{"compound": "In1 Na1 Se2", "space_group": "No. 166", "system": "structure from r2SCAN relaxation", "method": "an optimally tuned hybrid with spin-orbit coupling", "calculated band gap [eV]": 2.1}
{"compound": "Ce3 Ga3 Ge2 O10 S3", "space_group": "No. 190", "method": "DFT-r2SCAN", "lattice constant a [Å]": 10.140, "lattice constant c [Å]": 7.394}
{"compound": "antiperovskite Fe₄N", "method": "optB88-vdW", "net moment [μB per atom]": 2.0, "measured": "saturation moment per atom 1.78 μB"}
{"compound": "LBO (LiB₃O₅)", "space_group": "No. 33", "method": "B3LYP", "lattice constant a [Å]": 8.452, "lattice constant b [Å]": 7.362, "lattice constant c [Å]": 5.253, "measured": "a = 8.445, b = 7.365, c = 5.156 Å (273 K, diffraction, on the paper's own axes)"}